sodium azide (space group Pnnm, No. 58) was studied in hybrid DFT (HSE06), where its theoretical minimum direct energy gap equals 6.11 eV and its density equals 1.87 g/cm^3. In experiments on NaN3 (F5_1, trigonal, R-3m), the density is 1.846 g/cm³.
Within DFT (r2SCAN), In1 Pb1 Ti8 (space group P4/m, No. 83) is found to have a magnetic moment of 0.00 μB/atom.
As2 Mn1 O4 (space group P4_2/mbc, No. 135) was studied in r2SCAN+U, where its maximum on-site magnetic moment equals 4.17 μ_B, its saturation magnetization equals 0.00 T and its energetic preference for ferromagnetism over the lowest-lying alternative ordering equals -52 meV per magnetic atom.
Ca1 Li1 Ni4 (space group F-43m, No. 216) was studied in DFT (r2SCAN), where its formation energy equals -0.08 eV per atom.
Cl2 Cu1 Mg2 O2 (space group I4/mmm, No. 139) was studied in r2SCAN+rVV10, where its formation energy equals -1.70 eV per atom.
Within DFT (r2SCAN), Ba4 Mg1 O5 (space group P4/nmm, No. 129) is found to have a rigidity modulus of 35 GPa and an E of 92 GPa.
Mn1 Re1 Si1 (space group P-3m1, No. 164) was studied in DFT (r2SCAN), where its density equals 11.47 g/cm^3, its ΔE vs. competing phases equals 69 meV atom⁻¹, its atomization energy per atom equals 5.38 eV per atom and its total density of states (TDOS) at E_F equals 0.38 per eV per atom.
Within r2SCAN+U+V (U and V by linear response), F6 Fe2 Li1 (space group P4_2nm, No. 102) (element: Fe) is found to have a maximum local magnetic moment (r2SCAN+U+V) of 4.10 μ_B.
Within r2SCAN+U, Cr1 Mn2 O6 Ru1 (space group R3, No. 146) is found to have a magnetic moment of 0.40 μB/atom.
Within a learned potential, on slabs that it relaxed and DFT didn't, Ruddlesden-Popper Sr3Mo2O7 (space group I4/mmm, No. 139) is found to have a mean surface energy γ of the equilibrium morphology (slabs relaxed by ML force field, not by DFT) of 1.26 J/m², a fractional contribution of the dominant facet family to the Wulff surface area, using MLFF-relaxed rather than DFT-relaxed slabs of 39 %, a flatness of the Wulff polyhedron based on surface slabs relaxed only with a machine-learned force field of 1.29, an equilibrium morphology elongation (slabs optimised with an ML potential, not with DFT) of 1 and an equilibrium morphology sphericity (slabs optimised by ML potential, not by DFT) of 0.89.
Cu1 Fe3 Sb12 (space group R-3, No. 148) was studied in DFT (r2SCAN), where its theoretical band gap equals 0.00 eV.
Cr3 Fe1 S6 (space group P-1, No. 2) was studied in hybrid DFT (HSE06), where its electronic band gap at the HSE06 level equals 1.04 eV.
Al1 Be1 F6 K1 (space group C2, No. 5) was studied in r2SCAN+rVV10, where its magnetic moment equals 0.00 μB/atom.
Within hybrid DFT (HSE06), Ag1 Cl6 V1 (space group Fddd, No. 70) is found to have a theoretical band gap of 1.62 eV.
Within r2SCAN+rVV10, Br6 In1 Li1 Rb2 (space group Fm-3m, No. 225) is found to have a volume of 30.6 Å³ per atom.
Within hybrid DFT (HSE06), thallium tetrathiophosphate (space group P-1, No. 2) is found to have a theoretical band gap of 2.50 eV. Measurements on Tl3PS4 (Pnma) find a band gap of 2.2 eV (from P K emission and absorption edges, error 0.3 eV, X-ray emission and absorption).
wurtzite-derived magnesium germanium nitride was studied in DFT (r2SCAN), where its density equals 4.42 g/cm^3, its ΔE vs. competing phases equals -255 meV atom⁻¹ and its atomization energy per atom equals 4.53 eV per atom. Measurements on MgGeN2 (Pna21) find a density of 4.41 g/cm³ (X-ray density, X-ray powder diffraction).
Cu1 La1 Zn3 (space group Cmcm, No. 63) was studied in DFT (r2SCAN), where its volume equals 18.7 Å³ per atom.
Within DFT (PBE), Be1 P1 V6 (space group Pm-3, No. 200) is found to have a formation energy of -0.31 eV per atom.
Ca1 Ge2 Mg1 O6 (space group C2/c, No. 15) was studied in DFT (r2SCAN), where its formation energy equals -2.46 eV per atom.
Ca2PtO4 (space group Pbam) was studied in DFT (r2SCAN), where its volume equals 12.5 Å³ per atom.
Within hybrid DFT (HSE06), Cu2CoGeS4 (space group I-42m) is found to have a theoretical minimum direct energy gap of 1.92 eV.
cadmium telluromolybdate (space group P-42_1m, No. 113) was studied in DFT (PBE), where its formation energy equals -1.50 eV per atom.
Within r2SCANh, Al2 As1 Cu1 N4 (space group I-4, No. 82) is found to have a theoretical band gap of 2.29 eV.
NiS2 (space group R-3m) was studied in DFT (r2SCAN), where its volume equals 16.5 Å³ per atom. In the lab, NiS2 (Pa-3) shows a volume of 15.32 Å³/atom (295 K, diffraction).
monoclinic LaMn7O12 was studied in r2SCAN+U, where its maximum on-site magnetic moment equals 3.58 μ_B, its saturation magnetization equals 1.55 T, its absolute DOS spin polarization at E_F equals 100 % and its energetic preference for ferromagnetism over the lowest-lying alternative ordering equals 17 meV per magnetic atom. Experimentally, it has an ordered moment of 3.86 μB (monoclinic quadruple perovskite I2/m, for Mn, 1.5 K, neutron powder diffraction) and a net moment of 0.2 μB/atom (a remanent moment, at a low temperature, by magnetisation measurements, on a polycrystal).
LaCrF6 (space group R-3m) was studied in r2SCAN+U, where its density equals 5.20 g/cm^3 and its ΔE vs. competing phases equals 53 meV atom⁻¹.
MgFe3O2(PO4)2 (space group P21/c) was studied in r2SCAN+U, where its degree of spin polarisation of a current flowing in the best direction equals 0.0 %, its maximal altermagnetic spin-splitting energy equals 0.00 eV, its average altermagnetic spin splitting equals 0.000 eV and its altermagnetic (AM) stabilisation energy ΔE = min(E_non-AM) − min(E_AM) equals -6.5 meV per magnetic atom.
chalcopyrite CuBSe2 (space group I-42d, No. 122) was studied in r2SCAN+rVV10, where its magnetic moment equals 0.00 μB/atom.
Within hybrid DFT (HSE06), Mg1 Mn2 Sb2 (space group P-3m1, No. 164) is found to have a theoretical minimum direct energy gap of 1.20 eV.
NaMgAs (space group P4/nmm) was studied in r2SCANh, where its theoretical band gap equals 2.13 eV.
Within DFT (PBE), rhombohedral double perovskite Ba2BiSbO6 is found to have a volume of 16.2 Å³ per atom. Experimentally, it has a volume of 15.66 Å³/atom (diffraction).